Simulation summary

According to DFT (PBEsol), trigonal Cd2YSi2 (P-3m1) has a theoretical density of 5.681 g/cm^3, an avg. NN distance r_NN of 2.683 Å, a lattice parameter a of 4.314 Å, a c of 6.708 Å and a mean bond length between the Cd site and its 4 nearest neighbours of 2.664 Å.
At the GFN1-xTB (tight binding) level, Ge9Si (R3m) shows a V/N of 24 A^3/atom.
According to DFT (PBE), hexagonal TaBiTe4 (P-6m2) (remark: doubtful: it includes the strain energy of another functional's geometry) has a heat of formation of 0.0 eV/atom.
According to DFT (PBEsol), a freestanding sheet of ordered GaSe0.5S0.5 (remark: doubtful) has an EA of 3.9 eV.
At the DFT (PBE) level, a freestanding sheet of germanium(II) selenide (+1.5% equibiaxial in-plane strain) shows an EA of 4.7 eV.
At the DFT-LDA level, hexagonal tantalum monophosphide (P-6m2) shows an electronic density of states near the Fermi level (within about 0.2 eV) of 0.148 states/eV per atom.
At the PET-OMAD-S (machine-learned potential) level, trigonal Zn2Cd4S5Te (P3m1) (under an applied pressure of 2 GPa) (remark: without LO-TO splitting) shows a top zone-centre optical mode of 337 cm⁻¹.
According to GFN1-xTB (tight binding), hexagonal ordered Si0.5Ge0.5 (P-6m2) (uniaxial strain ε = -0.8% along [11-20]) has a minimum optical phonon frequency ω_min at the Γ point (imaginary modes negative) of 47.01 cm⁻¹.
At the PW91 level, Na3NbO8 (I-42m) (+2% biaxial strain in the (001) plane, other dimensions held) (remark: doubtful) shows an orientationally averaged effective hole mass (harmonic average) of 6.589 m_0.
According to PET-MAD-S 1.6 (machine-learned potential), monoclinic iridium ditelluride (C2/m) (+1% (001) biaxial strain) has a V/N of 25 A^3/atom. Measurements on unstrained IrTe2 (C2) find a volume of 23.77 Å³/atom (100 K, diffraction).
At the DFT (PBEsol) level, Au4Ag (C2/m) (+1% uniaxial strain along [010]) shows a calculated band gap of 0.0 eV.
At the SevenNet-0 (machine-learned potential) level, rhombohedral Ag3BS3 (R-3c) (remark: doubtful: it relaxed to a cell whose proportions differ from the given one's by over 8%; without LO-TO splitting) shows a top zone-centre optical mode of 719 cm⁻¹.
According to DFT-LDA, monoclinic As2SiWO8 (Pm) has a m_e* of 1.59 m_0.
According to r2SCAN+D3(BJ), trigonal PbGeAs2 (P3m1) has a calculated band gap of 0.0 eV.
At the DFT (PBE) level, HfPd (Pm-3m) (remark: doubtful: the cell isn't fully relaxed) shows an electronic density of states near the Fermi level (within about 0.2 eV) of 0.447 states/eV per atom and an average Fermi velocity of 5.262 10⁵ m/s.
At the DFT (PBE) level, InAlSe3 (R32) (remark: doubtful) shows an elastic stiffness coefficient c44 of 19.33 GPa, a Hill-averaged Poisson ratio of 0.337, a longitudinal wave velocity of the polycrystalline aggregate of 4.255 km/s, a polycrystalline transverse sound velocity of 2.111 km/s and a Θ_D (elastic) of 245.1 K.